Calculated properties

DFT (r2SCAN) run on trigonal CrNa2O4 (space group P-3m1) finished: calculated band gap = 3.1 eV
hybrid DFT (HSE06) run on orthorhombic BaCsBr3 (space group Cmcm) finished: calculated band gap = 5.7 eV
DFT-PBE run on tetragonal Mn2B (space group I4/mcm), without spin polarization finished: calculated band gap = 0.0 eV; vs experiment: Mn2B (phase not stated): band gap = 0 eV (a metal, no gap)
hybrid DFT (HSE06) run on monoclinic SnO2 (space group P2/m) finished: calculated band gap = 1.4 eV; vs experiment: SnO2 (P42/mnm): band gap = 3.6 eV (300 K, optical)
hybrid DFT (HSE06) run on NaSrCrH6 (space group F-43m) finished: calculated band gap = 4.8 eV
hybrid DFT (HSE06) run on tetragonal In2Cs2IBr5 (space group I4) finished: calculated band gap = 1.2 eV
DFT (r2SCAN) run on rhombohedral Ta3La2Rb3O12 (space group R-3m) finished: calculated band gap = 3.2 eV
hybrid DFT (HSE06) run on NaAuTe2 (space group P4/mbm) finished: calculated band gap = 0.8 eV
hybrid DFT (HSE06) run on hexagonal ordered Ba0.5Sr0.5O (space group P-6m2) finished: calculated band gap = 4.1 eV
DFT (r2SCAN) run on tetragonal InPd2KTe4 (space group I-42m) finished: calculated band gap = 0.0 eV
r2SCAN+rVV10 run on monoclinic CrSCl (space group P2/c) finished: calculated band gap = 1.1 eV
hybrid DFT (HSE06) run on monoclinic BiLaOS2 (space group P2_1/m) finished: calculated band gap = 1.2 eV; vs experiment: BiLaOS2 (layered BiS2-type, P4/nmm): band gap = 1.1 eV (ceramic, 300 K, ultraviolet photoemission)